Calculated properties

Formula  Space group  Functional  Volume [Å³/atom]  measured
BiNbO₄ (bismuth orthoniobate)  Pnna  DFT (PBEsol)  13.8  volume = 13.83 Å³/atom (diffraction)